DFT results

tetragonal perovskite strontium zirconium oxide; PBE0@PBE; theoretical lowest direct bandgap: 6.425 eV
GaInO3 (R32); HSEsol; theoretical lowest direct bandgap: 3.066 eV; vs experiment: GaInO3 (β-Ga2O3 type, C2/m): band gap 3.3 eV (approximate)
lutetium scandate (P3m1); B3LYP; theoretical lowest direct bandgap: 6.043 eV
TaInK4Cl12 (R-3m); PBEsol; theoretical lowest direct bandgap: 1.666 eV
In2HgTe4 (I-4); PBEsol0; theoretical lowest direct bandgap: 1.725 eV; vs experiment: band gap 0.86 eV
HfSn2S6 (P-3m1); PBEsol; theoretical lowest direct bandgap: 1.618 eV
HfSnO4 (Cmmm), lattice fixed to that of SnGeO4; GW (G₀W₀@PBE); theoretical lowest direct bandgap: 4.830 eV
Al2Sc5InN8 (I-4m2); PBEsol; theoretical lowest direct bandgap: 2.329 eV
Pb2ZrTiO6 (P4mm); HSEsol; theoretical lowest direct bandgap: 3.785 eV
ordered Sn0.125Si0.875 (Pm); HSE06; theoretical lowest direct bandgap: 0.623 eV
AlGa2In3P6 (P3m1), (0001)-plane biaxial strain: +2.4%; AM05; theoretical lowest direct bandgap: 0.638 eV
In3GaP4 (R3m); HSE06+D3(BJ)-ATM; theoretical lowest direct bandgap: 1.372 eV; vs experiment: In0.75Ga0.25P (P63mc): band gap 1.6 eV (nanostructure, 10 K, photoluminescence assigned to band-to-band emission)
zinc blende aluminum arsenide (F-43m), (110)-plane biaxial strain: +0.8%; GW (G₀W₀@PBEsol); theoretical lowest direct bandgap: 2.755 eV; vs experiment: unstrained AlAs (F-43m): smallest direct gap 3.13 eV (Γ point)
Sn2K2Se5 (C2/c), (010)-plane biaxial strain: -1%; PBE0@PBE; theoretical lowest direct bandgap: 2.524 eV
HfGe2N4 (R3m); PBEsol; theoretical lowest direct bandgap: 1.095 eV
Cu4SrBaO4 (I-4m2); MS2; theoretical lowest direct bandgap: 1.712 eV
LuAgK2Cl6 (Fm-3m), 1 GPa; PBE+D3(BJ); theoretical lowest direct bandgap: 4.020 eV
SnGe3Te4 (C2/m); PBE0 (remark: doubtful: the k-points may have missed a band edge, or a crossing of bands); theoretical lowest direct bandgap: 0.511 eV
Ruddlesden-Popper ZrSr2O4, 4 GPa; HSE06@PBE; theoretical lowest direct bandgap: 5.305 eV
Ga2TeSe, sheet, +2% biaxial strain in its plane; HSE06; theoretical lowest direct bandgap: 2.071 eV
ordered W0.25Mo0.75O3, two-dimensional (2D) nanosheet, biaxial in-plane strain ε = -2%; LDA; theoretical lowest direct bandgap: 2.113 eV
GaSbTe3, two-dimensional (2D) nanosheet; r2SCAN (remark: doubtful: the gap is so narrow that the bands may be crossed or inverted); theoretical lowest direct bandgap: 0.938 eV
lithium bismuthide (P63/mmc), uniaxial [0001] strain of -2.4%; GLLB-SC; theoretical lowest direct bandgap: 1.744 eV
WSSe (P3m1), +1.6% biaxial strain in the (0001) plane; rev-vdW-DF2; theoretical lowest direct bandgap: 0.971 eV; vs experiment: WSSe (alloy, P63/mmc): optical gap 1.77 eV (1 layer, micro-photoluminescence peak)
ordered K0.25Li1.75O (P-43m); HSE06@PBE; theoretical lowest direct bandgap: 5.607 eV
PbSrPBr, two-dimensional (2D) nanosheet; PBEsol; theoretical lowest direct bandgap: 1.385 eV
hafnium dioxide (P42/nmc); mBJ; theoretical lowest direct bandgap: 6.375 eV; vs experiment: HfO2 (phase not stated): smallest direct gap 5.9 eV
hexagonal LaCl3 (P63/m), +3.6% biaxial strain in the (0001) plane; HSE06@PBE; theoretical lowest direct bandgap: 6.299 eV; vs experiment: unstrained LaCl3 (P63/m): optical gap 6.53 eV (10 K, luminescence excitation spectrum)
ZrHfGe2O8 (I-4), (100)-plane biaxial strain: +2.25%; PBEsol; theoretical lowest direct bandgap: 4.039 eV
Zr2SrBaO6 (Pmm2), uniaxial [001] strain of +1.5%; LDA; theoretical lowest direct bandgap: 3.559 eV
Cd2SSe (P3m1), +0.75% uniaxial strain along [0001]; HSE06@PBE; theoretical lowest direct bandgap: 1.444 eV
Zn3Be3S4Se2 (Cm), ε = +1% along [001], all other strain components zero; PBEsol; theoretical lowest direct bandgap: 2.636 eV